First-principles data

Calculations on WCd$_{2}$MgO$_{6}$ (R3, No. 146) with DFT-r2SCAN yield an elastic-constant Debye temperature T$_{D}$ of 446.3 K. With r2SCAN+rVV10, we obtain for MoSeTe (R3m, No. 160) ((0001)-plane biaxial strain: +1.5%) a mean atomic volume of 23.5 Å^3/atom. Calculations on CaSnN2 (#122) with SOGGA yield a lowest Γ-point phonon frequency excluding acoustic modes (imaginary reported as negative) of 153.6 1/cm. Calculations on FeS (P4/nmm) (+1% uniaxial strain along [100]) with HSE06+D3(BJ) (remark: without LO-TO splitting) yield a highest optical phonon frequency at Γ of 462 1/cm. With rVV10, we obtain for CdPSeS$_{2}$ (C2/m, No. 12) a CBM effective mass of 0.21 m_e. Calculations on AuPtIrTi (Pmmm, No. 47) with DFT-HSE06 yield a ΔE$_{f}$ of -0.63 eV/atom. Calculations on In4N2PAs (I-4) (+3% biaxial strain in the (001) plane, other dimensions held) with DFT-r2SCAN (remark: without LO-TO splitting) yield a highest optical phonon frequency at Γ of 461 1/cm. Calculations on AlIn$_{3}$PAs$_{3}$ (Pmm2, No. 25) with PET-MAD-S 1.6 (machine-learned potential) yield a mean atomic volume of 26.2 Å^3/atom. With DFT-PBEsol, we obtain for In$_{2}$AsSb (C2/m, No. 12) a mean atomic volume of 25.0 Å^3/atom. With optB88-vdW, we obtain for PbLu$_{2}$I$_{2}$ (R-3m, No. 166) ((0001)-plane biaxial strain: -0.75%) a density of states within about 0.2 eV of the Fermi energy of 0.158 states/eV per atom, an elastic strain energy of 0.855 meV/atom and an average of the two in-plane principal stresses (tension taken as positive) of -0.477 GPa. With DFT-r2SCAN, we obtain for tetragonal silicon(IV) sulfide (+2.25% [110] uniaxial strain, lateral dimensions fixed) a calculated E$_{g}$^dir of 3.771 eV. With DFT-PBEsol, we obtain for Al$_{4}$Cu (R-3m, No. 166) (remark: without LO-TO splitting) a highest optical phonon frequency at Γ of 312 1/cm. With DFT-r2SCAN, we obtain for SnZnRbKTe$_{4}$ (I222, No. 23) a mean atomic volume of 34.9 Å^3/atom. With PET-OMAD-S (machine-learned potential), we obtain for AlGa$_{2}$As$_{3}$ (I-4m2, No. 119) ((001)-plane biaxial strain: +1%) a mean κ$_{lat}$ (T = 300 K) of 25.22 W/m-K, a κ$_{L}$ (⊥ c, 300 K) of 27.58 W/m-K and an orientation-averaged phonon thermal conductivity at 300 K for isotopically pure material of 25.54 W/m-K. Calculations on spinel magnesium orthogermanate (-1.5% strain applied along the [001] axis) with DFT-PBEsol (remark: without LO-TO splitting) yield a highest optical phonon frequency at Γ of 751 1/cm. As measured, unstrained Mg2GeO4 (Fd-3m) has a highest zone-centre phonon of 777 cm⁻¹ (powder, Raman). With DSH, we obtain for InGaZnO$_{4}$ (indium gallium zinc oxide) (R3m, No. 160) (pressurized to 4 GPa) a calculated energy band gap of 4.26 eV. Experiment gives InGaZnO4 (R-3m) at ambient pressure a band gap of 3.5 eV (single crystal). Calculations on LaSeCl (F-43m) with PBEsol+SOC yield a calculated E$_{g}$^dir of 3.019 eV. With DFT-HSE06, we obtain for Na2CaHfTe4 (P2/m) a ΔE$_{f}$ of -1.24 eV/atom. Calculations on VK$_{2}$Br$_{3}$F (Immm, No. 71) (in the K$_{2}$VCl$_{3}$F lattice) with optB88-vdW yield a net magnetic moment μ of 0.43 Bohr magnetons per atom. With DFT-HSE06, we obtain for Al$_{2}$Ni$_{2}$Ge (P-3m1, No. 164) a c$_{33}$ of 285.8 GPa, a c$_{44}$ of 100.5 GPa, a VRH Poisson's ratio of 0.254, a longitudinal wave speed c$_{L}$ in a polycrystal of 6.671 km s⁻¹, a S-wave velocity of the polycrystalline material of 3.834 km s⁻¹ and an elastic-constant Debye temperature T$_{D}$ of 532.5 K. Calculations on ZrInF$_{5}$ (Imm2, No. 44) with vdW-DF yield a calculated energy band gap of 3.55 eV. Calculations on Ga4Al3N5As2 (Cm) with PET-MAD-S 1.6 (machine-learned potential) yield a ΔE$_{f}$ of -0.62 eV/atom. Calculations on Al$_{2}$AsPSe$_{8}$ (C2, No. 5) with rVV10 yield a CBM effective mass of 0.52 m_e. Calculations on Au7Ga (Fm-3m) with DFT-r2SCAN yield a mean atomic volume of 17.4 Å^3/atom. With DFT-r2SCAN, we obtain for SnCdAg$_{2}$Te$_{4}$ (I-42m, No. 121) a mean atomic volume of 34.0 Å^3/atom. Calculations on PbMn (P2$_{1}$3, No. 198) with PET-OMat-S (machine-learned potential) yield a mean atomic volume of 21.4 Å^3/atom. With DFT (LDA), we obtain for NiRhMg$_{4}$ (P4/mmm, No. 123) (remark: doubtful) a density of states within about 0.2 eV of the Fermi energy of 0.373 states/eV per atom. With DFT-HSE06, we obtain for VWGe$_{2}$Si$_{2}$ (Amm2, No. 38) (remark: doubtful: it includes the strain energy of another functional's geometry) a ΔE$_{f}$ of -0.21 eV/atom. With rVV10, we obtain for V$_{2}$O$_{5}$ (divanadium pentoxide) (P-1, No. 2) (-1% strain applied along the [100] axis) (remark: doubtful) a lattice constant a of 4.239 Å, a c-axis length of 6.733 Å, an average distance from each atom to its closest neighbor of 1.686 Å and a minimum first-shell coordination distance d$_{min}$ of O of 1.601 Å. Calculations on In$_{2}$Pd (I4/mcm, No. 140) (biaxially strained by +1.6% in the (100) plane, cell otherwise fixed) with DFT-r2SCAN (remark: doubtful) yield a density of states within about 0.2 eV of the Fermi energy of 0.363 states/eV per atom. Calculations on Si7Ge (I-42m) with r2SCAN0 yield a mean atomic volume of 20.1 Å^3/atom. Calculations on Al$_{3}$In$_{4}$P$_{2}$Sb$_{5}$ (R3m, No. 160) (in the In$_{4}$Al$_{3}$As$_{2}$Sb$_{5}$ lattice) with DFT-PBEsol yield a lowest Γ-point phonon frequency excluding acoustic modes (imaginary reported as negative) of 23.47 1/cm.